A15 V3Ge in Pm-3n, uniaxially strained by +1.5% along [110], zero transverse strain by r2SCAN → computed electronic band gap 0.00 eV; vs expt.: unstrained V3Ge (A15, Pm-3n): band gap = 0 eV (a metal, no gap)
Fe9Ge in C2/m, +1.6% strain applied along the [001] axis by PBEsol → a 11.93 angstrom, unit cell dimension b 3.966 angstrom, cell parameter along the c axis 4.957 angstrom, density 8.472 g/cm^3, mean nearest-neighbour distance 2.415 angstrom, shortest Fe–neighbor distance in the first coordination shell 2.403 angstrom; vs expt.: unstrained Fe0.9Ge0.1 (α solid solution, Im-3m): density = 7.97 g/cm³ (heat treated at 1000 C)
Ag3SO4F in P-43m, (001)-plane biaxial strain: -3.6% by HLE17 → mh* (harmonic average over directions) 1.560 m₀
wurtzite zinc sulphide in P6_3mc by r²SCAN+D3(BJ) → mh* (harmonic average over directions) 0.498 m₀; vs expt.: hole mass = 0.49 m_e (in the basal plane, top)
EuHg in Pm-3m by PBEsol → mean atomic volume 27.3 Å^3/atom; vs expt.: volume = 29.21 Å³/atom (diffraction)
GeSi4 in Imm2 by HSE06 → computed electronic band gap 1.04 eV; vs expt.: Si0.8Ge0.2 (alloy, amorphous): optical gap = 1.62 eV (film, hydrogenated (a-Si1-xGex:H), glow discharge)
Ti2W2C3 in R3m by MACE-MPA-0 (machine-learned potential) → bulk elastic modulus 254 GPa
Se (selenium) in Pm-3m by LDA → near-Fermi-level density of states (DOS, window half-width ≈ 0.2 eV) 0.509 states/eV per atom, average Fermi velocity 15.71 10⁵ m/s